Within r2SCAN+rVV10, orthorhombic Cs2MoSe4 (Pnma) is found to have a magnetic moment of 0.00 μB/atom.

Within HSE06 hybrid DFT, Sm4Fe3GeO12 (P1) is found to have a crystallographic density Dx of 6.32 g cm⁻³ and a formation energy with respect to competing phases of 57 meV atom⁻¹.

rhombohedral B3GeNa2 (R-3m) was studied in r2SCAN meta-GGA, where its formation energy from the elements equals -0.09 eV/atom.

monoclinic CrF4Li (C2) was studied in r2SCAN+U, where its maximum on-site magnetic moment equals 2.35 Bohr magnetons, its Js equals 0.00 T and its magnetic energy difference ΔE = E_other − EFM (lowest-energy other order) equals -2 meV per magnetic atom.

cubic Cs2F6GaNa (Fm-3m) was studied in HSE06 hybrid DFT, where its formation energy from the elements equals -2.92 eV/atom.

trigonal Li7Si2 (P-3m1) was studied in HSE06 hybrid DFT, where its atomic volume equals 14.6 A^3/atom.

Within DFT (PBE), P (P6/mmm) is found to have an atomic volume of 14.8 A^3/atom. When P (Cmce) is measured, the volume is 19.03 Å³/atom (293 K, diffraction).

Within r2SCAN meta-GGA, trigonal In4NbS2 (P3m1) is found to have a formation energy from the elements of -0.58 eV/atom.

Within G₀W₀@r2SCAN, orthorhombic La2O2S3Sn (Cmc21) is found to have a minimum direct band gap Eg (G0W0 on r2SCAN) of 3.24 eV and a ΔEg (direct minus fundamental, G0W0 from r²SCAN) of 0.00 eV.

orthorhombic BHf2N (Cmcm) was studied in r2SCAN meta-GGA, where its formation energy from the elements equals -1.34 eV/atom.

Within r2SCAN+rVV10, rhombohedral Br8CaGe3 (R-3m) is found to have a magnetic moment of 0.00 μB/atom.

Within r2SCAN+rVV10, monoclinic Ba3H4O9Sn2 (C2) is found to have a crystallographic density Dx of 6.14 g cm⁻³, a formation energy with respect to competing phases of 24 meV atom⁻¹ and a cohesive energy Ec of 4.83 eV/atom.